Computed values

compound & symmetry & case & theory & remark & result & expt. \\
\hline
YZnAsO & R-3m & - & MACE-MPA-0 (machine-learned potential) & - & shear modulus (Hill average) 43.51 GPa; Young's modulus (Hill average) 112.1 GPa; elastic constant C11 145.0 GPa; elastic constant C12 64.34 GPa; elastic constant C13 52.60 GPa; elastic constant C33 165.6 GPa & - \\
ordered GaP$_{0.25}$As$_{0.25}$Sb$_{0.5}$ & R3m & at a pressure of 1.5 GPa & MS-PBEl & - & density of states within about 0.2 eV of the Fermi level 0.023 states/eV per atom & - \\
ZrTa2W3 & P4/mmm & - & SevenNet-0 (machine-learned potential) & - & energy of formation -0.05 eV per atom & - \\
TaNbVN$_3$ & P-6 & - & DFT-r2SCAN & - & density of states within about 0.2 eV of the Fermi level 0.228 states/eV per atom; Drude plasma energy (mean over directions) 2.703 eV; Drude plasma energy (in the basal plane) 2.775 eV; Drude plasma energy (along c) 2.553 eV; resistivity times mean free path, ρλ (mean over directions) 30.17 10⁻¹⁶ Ω m²; resistivity times mean free path, ρλ (in the basal plane) 27.99 10⁻¹⁶ Ω m² & - \\
2H-niobium disulfide & P6$_3$/mmc & uniaxially strained by +1% along [11-20] & GFN1-xTB (tight binding) & doubtful: it relaxed to a cell whose proportions differ from the given one's by over 8% & volume 15.7 Å³ per atom & - \\
Al$_3$Ga$_2$P$_3$Se$_3$ & Pmm2 & - & optB88-vdW & - & mean electron mass 0.41 electron masses & - \\
Ba$_3$CoO$_6$ & C2/m & - & DFT-PBEsol & - & density of states within about 0.2 eV of the Fermi level 0.615 states/eV per atom; spin polarisation near the Fermi level -98.11 %; largest spin moment on one atom 1.566 μB & - \\
Rb$_2$CdF$_2$Br$_2$ & I4/mmm & - & BEEF-vdW & - & volume 28.1 Å³ per atom & - \\
lead metastannate & R-3 & - & DFT-r2SCAN & - & lattice constant a 5.431 Å; density 7.131 g/cm³; mean distance to the nearest neighbour 2.106 Å; mean distance from Pb to its 3 nearest neighbours 2.261 Å & PbSnO3 (phase not stated): density 8.1 g/cm³ \\
CoGaF6 & R-3 & - & PBEsol+U & - & density of states within about 0.2 eV of the Fermi level 0.619 states/eV per atom; spin polarisation near the Fermi level -100 %; largest spin moment on one atom 3.241 μB & - \\
Al$_5$N$_2$As$_3$ & I-4m2 & - & DFT-PBEsol & - & volume 16.7 Å³ per atom & - \\
Ti2ZnSi & P4/mmm & - & rMS-RPBEl & - & density of states within about 0.2 eV of the Fermi level 0.637 states/eV per atom; mean Fermi velocity 3.822 10⁵ m/s & - \\
ordered Zr$_{0.5}$Ti$_{0.5}$TaSi & P4mm & - & vdW-DF-cx & - & density of states within about 0.2 eV of the Fermi level 0.472 states/eV per atom & - \\
dreyerite (bismuth vanadate) & - & biaxial ε$_∥$ = +0.75%, (001) plane & DFT-HSE06 & - & calculated band gap 3.95 eV & - \\
Mg$_2$LaZnP$_3$ & P6$_3$/mmc & - & DFT-PBEsol & - & lowest optical phonon at the zone centre (negative if imaginary) 30.63 cm⁻¹ & - \\
K3Au3P2 & R-3m & - & PBEsol+D3(BJ) & - & mean electron mass 0.15 electron masses & - \\
SrAl$_2$Te$_4$ & Cccm & - & DFT-r2SCAN & - & calculated band gap 1.95 eV & - \\
TiRuIrGa & F-43m & - & TM & - & energy of formation -0.84 eV per atom & - \\
tetradymite-type Bi$_2$Te$_2$Se & - & uniaxially strained by -3% along [1-100] & HSE06+D3(BJ) & - & volume 30.2 Å³ per atom & - \\
MgYInSiO6 & R3 & - & r2SCAN+rVV10 & - & calculated band gap 3.15 eV & - \\
BaFeRhP$_2$ & I-4m2 & - & BLYP & - & density of states within about 0.2 eV of the Fermi level 0.434 states/eV per atom & - \\
Rh$_5$Zn & P4/mmm & - & DFT-r2SCAN & - & volume 13.6 Å³ per atom & - \\
GeAs & C2/m & - & rVV10 & - & volume 25.3 Å³ per atom & - \\
ordered Ga$_{0.25}$Al$_{0.75}$P$_{0.25}$As$_{0.75}$ & Amm2 & biaxial ε$_∥$ = -3%, (001) plane & DFT-r2SCAN & - & lowest optical phonon at the zone centre (negative if imaginary) 72.09 cm⁻¹; mean lattice thermal conductivity at 300 K 49.28 W/(m K); mean lattice thermal conductivity at 300 K with a single isotope of each element 50.14 W/(m K) & - \\
Rb$_2$N$_3$I & P4/mbm & - & r2SCAN+D3(BJ) & - & volume 25.8 Å³ per atom & - \\
ordered In$_{0.25}$Ga$_{0.75}$P$_{0.5}$As$_{0.5}$ & Cm & - & DFT-PBEsol & - & calculated smallest direct gap 0.661 eV & - \\
NbAs2 & C2/m & +1% biaxial strain in the (001) plane & r2SCANh+SOC & - & energy relative to the unstrained cell 3.327 meV/atom; mean in-plane stress, positive in tension 2.958 GPa & - \\
gold(I) iodide & P-3m1 & - & vdW-DF3-opt1 & - & volume 30.0 Å³ per atom & AuI (P42/ncm): volume 32.48 Å³/atom (diffraction) \\
NaAuH$_2$ & R-3m & - & DFT-PBEsol & - & elastic constant C33 63.18 GPa; elastic constant C44 10.27 GPa; Poisson's ratio (Hill average) 0.355; longitudinal speed of sound in a polycrystal 2.206 km/s; transverse speed of sound in a polycrystal 1.045 km/s; elastic Debye temperature 145.3 K & - \\
Cr$_3$W$_5$ & Im-3m & - & DFT-HSE06 & without LO-TO splitting & top optical phonon 319 cm⁻¹ & - \\
FeCr2S4 & C2/m & -2.4% biaxial strain in the (001) plane & DFT (LDA) & - & density of states within about 0.2 eV of the Fermi level 0.675 states/eV per atom & - \\
TiNbVBi & I4/mmm & - & r2SCAN+SOC & - & energy of formation 0.07 eV per atom & - \\